First-principles data

HfV (Pm-3m) was studied in r2SCAN (remark: not the ground state), where its magnetic moment per atom equals 1.45 μB/atom. Within PBEsol, InScO3 (R3c) is found to have an atomic volume of 12.2 Å³/atom. CdZn5S3Se3 (No. 8) (under biaxial strain of -1.5% in the (001) plane, other dimensions fixed) was studied in SevenNet-0 (machine-learned potential), where its strain energy equals 4.425 meV per atom and its mean biaxial stress (tension positive) equals -2.132 GPa. ordered InSe0.5S0.5 (No. 187) ((0001) plane strained biaxially by +0.8%) was studied in HSE06@PBE, where its calculated band gap E_g equals 1.05 eV. Within LAK, rocksalt strontium oxide is found to have an atomic volume of 17.6 Å³/atom. Measurements on it find a volume of 17.18 Å³/atom (diffraction). Within SCAN, AgLi2Sb (Fm-3m) is found to have an E_f of -0.43 eV per atom. Within r2SCAN, In4PAsSb2 (No. 156) ((0001) plane strained biaxially by -0.75%) is found to have a strain energy of 1.207 meV per atom and a mean biaxial stress (tension positive) of -0.828 GPa. Within PBEsol, Al6As2PSb3 (No. 8) (+0.75% shear, axes [100] and [010]) is found to have an average nearest-neighbour interatomic distance of 2.480 angstrom, a minimum distance from P to its nearest neighbors of 2.386 angstrom and a d_max from P to its first coordination shell of 2.453 angstrom. Within rev-vdW-DF2, GaB3N2As2 (No. 25) (at p = 4 GPa) is found to have an atomic volume of 12.9 Å³/atom. Within PBEsol, ScGaAl4N6 (No. 8) is found to have a mean Sc-site bond distance (CN = 4) of 2.048 angstrom. 3C-silicon carbide (+2.4% axial strain along [001] at fixed cross-section) was studied in GW (G0W0@PBE), where its calculated direct gap E_g,dir equals 5.543 eV. Measurements on unstrained SiC (3C, F-43m) find a smallest direct gap of 6.0 eV (298 K). Within PBE, NaLiSO (No. 156) is found to have a calculated band gap E_g of 0.27 eV. Ta2CrN3 (No. 189) (at p = 9 GPa) was studied in PBEsol, where its DOS within ~0.2 eV of E_F equals 0.310 states/eV per atom, its degree of spin polarisation around E_F equals 60.86 % and its largest atomic spin magnetic moment equals 1.573 μ_B. Within MACE-MPA-0 (machine-learned potential), Rh2CoPtAl4 (No. 123) is found to have a Voigt–Reuss–Hill shear modulus of 73.17 GPa, a VRH-averaged elastic modulus E of 195.6 GPa, a C11 of 297.0 GPa, a C12 of 130.6 GPa, a C13 of 177.3 GPa and a C33 of 229.9 GPa. CdPbO3 (R32) (on the lattice of CdSnO3) was studied in PBE, where its calculated band gap E_g equals 0.00 eV. ordered Sn0.125Ge0.625Si0.25 (No. 160) ((0001) plane strained biaxially by -1.5%) was studied in LDA, where its DOS within ~0.2 eV of E_F equals 0.063 states/eV per atom, its strain energy equals 5.531 meV per atom and its mean biaxial stress (tension positive) equals -2.627 GPa. BaSrCd4Si4 (No. 8) (under biaxial strain of +3% in the (001) plane, other dimensions fixed) was studied in PBEsol, where its average nearest-neighbour interatomic distance equals 2.780 angstrom, its minimum distance from Si to its nearest neighbors equals 2.504 angstrom and its d_max from Si to its first coordination shell equals 2.840 angstrom. Within PET-MAD-S 1.6 (machine-learned potential), monoclinic ZrO2 (P21/c) (-3% biaxial strain in the (001) plane) is found to have a strain energy of 25.53 meV per atom and a mean biaxial stress (tension positive) of -11.64 GPa. Within PBEsol, Si5Ge3 (P-43m) is found to have a unit cell dimension a of 5.513 angstrom, a ρ_calc of 3.552 g/cm^3 and an average nearest-neighbour interatomic distance of 2.375 angstrom. Within PBE, PtCu5Sn6 (No. 12) (under biaxial strain of +3% in the (001) plane, other dimensions fixed) is found to have a calculated band gap E_g of 0.00 eV. Within PBEsol, Cs2SeBr6 (Fm-3m) (+2.4% uniaxial strain along [111]) (remark: without LO-TO splitting) is found to have a highest optical phonon frequency at Γ of 220 cm-1. Cu2TaNbS6 (Pmc21) (-0.8% uniaxial strain along [010]) was studied in PBE, where its unit cell dimension a equals 3.520 angstrom, its unit-cell parameter b equals 11.89 angstrom, its unit-cell parameter c equals 9.654 angstrom, its ρ_calc equals 4.878 g/cm^3, its average nearest-neighbour interatomic distance equals 2.291 angstrom and its minimum distance from Ta to its nearest neighbors equals 2.298 angstrom. Within PBE, NaLiNi2O4 (No. 12) ((001) plane strained biaxially by -1%) is found to have a magnetic moment per atom of 0.25 μB/atom. HfGeO4 (C2/m) was studied in PBEsol, where its conduction-band effective mass equals 0.48 m0. Within rSCAN, VPtSi (No. 216) (constrained to the VCoSi lattice) is found to have a DOS within ~0.2 eV of E_F of 0.502 states/eV per atom, an avg. Fermi velocity v_F of 2.583 10⁵ m/s, a degree of spin polarisation around E_F of 84.43 % and a largest atomic spin magnetic moment of 0.920 μ_B. Within PBE, Ru3Co2Ni3 (P-4m2) (remark: doubtful: it includes the strain energy of another functional's geometry) is found to have an E_f of 0.14 eV per atom. Within RPBE, ordered Ga0.5Al0.5Sb (No. 156) (remark: doubtful: the gap is so narrow that the bands may be crossed or inverted) is found to have a calculated band gap E_g of 0.07 eV. Within PBE, cubic GeTe (Fm-3m) is found to have a calculated band gap E_g of 0.37 eV. When GeTe (amorphous) is measured, the optical gap is 0.7 eV (298 K, Tauc gap). Within PET-OMAD-S (machine-learned potential), ordered Sn0.5Ge0.5O2 (No. 31) (uniaxial [100] strain of +2%) is found to have an atomic volume of 10.8 Å³/atom. Pb2LaNbO6 (C2/m) (+0.5% biaxial strain in the (010) plane) was studied in PBE, where its calculated direct gap E_g,dir equals 2.112 eV. Within LDA, B3 hafnium nitride is found to have a DOS within ~0.2 eV of E_F of 0.319 states/eV per atom. Zn3S2Te (I-4m2) was studied in r²SCAN+D3(BJ) (remark: without LO-TO splitting), where its highest optical phonon frequency at Γ equals 312 cm-1.